DFT results

When Ge2 Li1 N3 (Imm2, no. 44) is calculated with hybrid DFT (HSE06), the calculated least direct gap is 3.39 eV. Measurements on Ge2 Li1 N3 (Cmc21) find a band gap of 4.16 eV.